Calculated properties

## Ni2GeSe4 (P-4m2)
r2SCAN+rVV10 results
formation energy from the elements: -0.3 eV atom⁻¹

## Mg3SiS4Br2 (I41/amd)
r2SCAN results
formation energy from the elements: -1.3 eV atom⁻¹

## cubic sodium niobate
r2SCAN results
formation energy from the elements: -2.7 eV atom⁻¹
observed: NaNbO3 (Pbcm): formation enthalpy = -1315.9 kJ/mol (298 K)

## Sr2ScTaN4 (P2/m)
HSE06 results
formation energy from the elements: -1.2 eV atom⁻¹

## U2CoOs (P213)
r2SCAN results
formation energy from the elements: -0.1 eV atom⁻¹

## NiVO(OH)4·H2O (P1)
PBEsol results
formation energy from the elements: -1.3 eV atom⁻¹

## NaRhGeO4 (P-6)
r2SCAN results
formation energy from the elements: -1.6 eV atom⁻¹

## Mn2CuPSe (P-6m2)
r2SCAN results
formation energy from the elements: -0.5 eV atom⁻¹

## TaNi3 (Pm-3m)
r2SCAN results
formation energy from the elements: -0.2 eV atom⁻¹

## KNaLaNbO5 (P4/nmm)
r2SCAN results
formation energy from the elements: -2.9 eV atom⁻¹

## Se2S (C2)
r2SCAN+rVV10 results
formation energy from the elements: 0.0 eV atom⁻¹

## RaGe3 (R-3m)
r2SCAN results
formation energy from the elements: -0.3 eV atom⁻¹

## GdMg9 (R-3m)
PBE results
formation energy from the elements: 0.0 eV atom⁻¹

## AgTi2VSe6 (P312)
r2SCAN+rVV10 results
formation energy from the elements: -1.0 eV atom⁻¹

## Fe2UO6 (P-31m)
r2SCAN+U results
formation energy from the elements: -2.3 eV atom⁻¹

## Na5TlS4 (Pmn21)
r2SCAN results
formation energy from the elements: -1.1 eV atom⁻¹

## Os2WAl (Fm-3m)
r2SCAN results
formation energy from the elements: -0.2 eV atom⁻¹

## RbLaSi(CN2)4 (I-4)
r2SCAN results
formation energy from the elements: -0.6 eV atom⁻¹

## MgAu3Ga2 (P-3m1)
PBE results
formation energy from the elements: -0.3 eV atom⁻¹

## Cs2NaCmCl6 (Fm-3m)
r2SCAN+rVV10 results
formation energy from the elements: -2.5 eV atom⁻¹

## NH4HPI3 (P-1)
r2SCAN+D4 results
formation energy from the elements: -0.3 eV atom⁻¹

## Na5Zr2F13 (C2/m)
r2SCAN results
formation energy from the elements: -3.6 eV atom⁻¹

## β-diniobium nitride
r2SCAN+rVV10 results
formation energy from the elements: -1.1 eV atom⁻¹
observed: formation enthalpy = -255.6 kJ/mol (298.15 K, combustion bomb calorimetry)

## YV4P2 (P42/mnm)
r2SCAN results
formation energy from the elements: -0.8 eV atom⁻¹

## Li2BaNiO4 (I-42m)
r2SCAN+U results
formation energy from the elements: -1.7 eV atom⁻¹

## Ar4CsKTe (R3m)
r2SCAN results
formation energy from the elements: -0.5 eV atom⁻¹

## TlBO3 (Pnma)
r2SCANh results
formation energy from the elements: -1.5 eV atom⁻¹

## NiMnO2 (R-3m)
r2SCAN+U results
formation energy from the elements: -1.6 eV atom⁻¹

## LaBe2C2 (P4/mbm)
r2SCAN results
formation energy from the elements: -0.1 eV atom⁻¹

## CsFePdF6 (F-43m)
r2SCAN+U results
formation energy from the elements: -2.3 eV atom⁻¹

## L10 PtZn (P4/mmm)
PBE results
formation energy from the elements: -0.6 eV atom⁻¹

## TbPtGe (Imm2)
PBE results
formation energy from the elements: -1.1 eV atom⁻¹